Simulation summary

## ilmenite-type zinc metagermanate, under uniaxial strain of +2% in the [1-100] direction, other dimensions fixed
PBE+D3(BJ) results
calculated band gap: 1.83 eV

## SrMg2As2 [P-3m1, #164]
LDA results
calculated band gap: 1.32 eV

## CaZnO2 [P3m1]
HSE results
calculated band gap: 3.31 eV

## palmierite-type strontium orthovanadate, under uniaxial strain of +2.4% in the [0001] direction, other dimensions fixed
HSE results
calculated band gap: 5.19 eV
measured: unstrained Sr3V2O8 (R-3m): band gap 3.45 eV (powder, 295 K, UV-visible diffuse reflectance)

## MgZnO2 [R3m, #160], -1.2% axial strain in the [11-20] direction
GGA-PBEsol results
calculated band gap: 1.53 eV
measured: Mg0.5Zn0.5O (alloy): band gap 4.5 eV (film)

## Cd2Ta2O7 [Fd-3m]
HSEsol results
calculated band gap: 3.52 eV
measured: band gap 3.35 eV

## ScGaN2 [P3m1, #156]
HSE results
calculated band gap: 3.29 eV

## In2Ga4PAs5 [Pm]
GGA-PBE results
calculated band gap: 0.00 eV

## Mg3PAs [Cmme], -1.2% uniaxial strain along [001]
revPBE results
calculated band gap: 0.60 eV

## Ge2Si [Imm2]
GGA-PBEsol results
calculated band gap: 0.44 eV

## Cs3BrI2 [I4/mmm, #139], (001) plane strained biaxially by -2.25%
B3LYP results
calculated band gap: 5.41 eV

## SnSSe, sheet, +1% biaxial strain in its plane
HSE results
calculated band gap: 1.76 eV